NbCsNa$_{2}$O$_{4}$ [I$\bar{4}$2m, tetragonal], -2% (001) biaxial strain by r²SCAN (remark: without LO-TO splitting) -> highest zone-center phonon 816 cm-1
GaInCu$_{2}$S$_{4}$ [I$\bar{4}$, tetragonal], under uniaxial strain of +1.5% in the [110] direction by GGA-PBEsol (remark: without LO-TO splitting) -> highest zone-center phonon 336 cm-1
GaTi$_{2}$P [Cmcm, orthorhombic], constrained to the Zr$_{2}$GaP lattice by PET-OMat-S (machine-learned potential) (remark: without LO-TO splitting) -> highest zone-center phonon 334 cm-1
GaRh$_{2}$CaSi [I4mm, tetragonal], at p = 10 GPa by PET-OMat-S (machine-learned potential) (remark: without LO-TO splitting) -> highest zone-center phonon 397 cm-1
rutile germanium dioxide, +1.8% shear, axes [001] and [100] by MACE-MPA-0 (machine-learned potential) (remark: without LO-TO splitting) -> highest zone-center phonon 775 cm-1 [expt.: unstrained GeO2 (rutile-type, P42/mnm): highest zone-centre phonon = 873 cm⁻¹ (300 K, micro-Raman spectroscopy)]
Ga$_{3}$InP$_{2}$As$_{2}$ [P3m1, trigonal], at p = 4 GPa by PET-MAD-S 1.6 (machine-learned potential) (remark: without LO-TO splitting) -> highest zone-center phonon 389 cm-1
AlZnCuTi [Pmmm, orthorhombic] by r²SCAN (remark: without LO-TO splitting) -> highest zone-center phonon 374 cm-1
NbZrSb [I4/mmm, tetragonal], -2% (100) biaxial strain by PET-MAD-S 1.6 (machine-learned potential) (remark: without LO-TO splitting) -> highest zone-center phonon 219 cm-1